Simulation summary

Within r2SCAN, with independent particles, MnRuSn [Pnma] is found to have a thin-film extinction coefficient (k) at λ = 193 nm of 2.23, a n_film(193 nm) of 1.80 and an absorber thickness for OD = 3 at λ = 193 nm of 48 nm.
Within r2SCAN meta-GGA, GePbTe2 [R3m] is found to have a magnetic moment per atom of 0.00 μB/atom.
Within r2SCAN meta-GGA, CaGa3Y4 [I4/mcm] is found to have an atomic volume of 26.1 Å³ per atom.
Within r2SCAN meta-GGA, HSSc [P42mc] is found to have an atomic volume of 12.5 Å³ per atom.
AlGeSe [R-3m] was studied in HSE06 hybrid DFT, where its computed band-gap energy equals 1.38 eV.
The (100) surface of V2H [P42/mnm] was studied in r2SCAN meta-GGA, where its surface formation energy equals 2.31 J m-2.
Bi2In4Zn [I4/mmm] was studied in r2SCAN meta-GGA, where its computed band-gap energy equals 0.00 eV.
Zn2Te3I4 [P-3m1] was studied in r2SCAN+D4, where its heat of formation equals -0.34 eV/atom.
Ba3IrO9Sc2 [Immm] was studied in derived from Berry phases for the Born charges (r2SCAN), where its maximum principal-axis Born charge Z* for Sc equals 5.91 e.
CaS2Tl2 [R-3m] was studied in rev-vdW-DF2, where its heat of formation equals -1.13 eV/atom.
Within r2SCAN+rVV10, a (10-11) slab of Hf2Te3 [R-3] is found to have a vacuum work function of 4.14 eV.
orthorhombic CdP2 was studied in HSE06 hybrid DFT, where its computed direct band gap equals 2.43 eV. Experiment gives CdP2 (P43212) a band gap of 2.02 eV (single crystal, 293 K).
Within r2SCAN meta-GGA, tetrataenite (FeNi) is found to have a site magnetic moment (max.) of 2.96 μB, a magnetization of 1.84 T, an absolute DOS spin polarization at EF of 55 % and an energetic preference for ferromagnetism over the lowest-lying alternative ordering of 137 meV per magnetic atom. Experiment gives FeNi (alloy, Fm-3m) an ordered moment of 2.6 μB (for Fe, neutron diffuse scattering). Experiment gives FeNi (fcc, Fm-3m) a saturation magnetisation of 1.6 T.
Within HSE06 hybrid DFT, Cs4PbSi3 [P-43n] is found to have a magnetic moment per atom of 0.00 μB/atom.
Within r2SCAN meta-GGA, a (010) slab of MoO6W [Pc] is found to have a valence band maximum below the vacuum level of 8.29 eV.
Within Boltzmann equation in r2SCAN+U, NiO3Pt [Pna21] is found to have a coherence fraction κC/κL at 300 K (r2SCAN+U, BTE) of 0.91 % and a mean fractional linewidth ⟨Γ/ω⟩ at T = 300 K from the r2SCAN+U phonon Boltzmann equation of 0.76 %.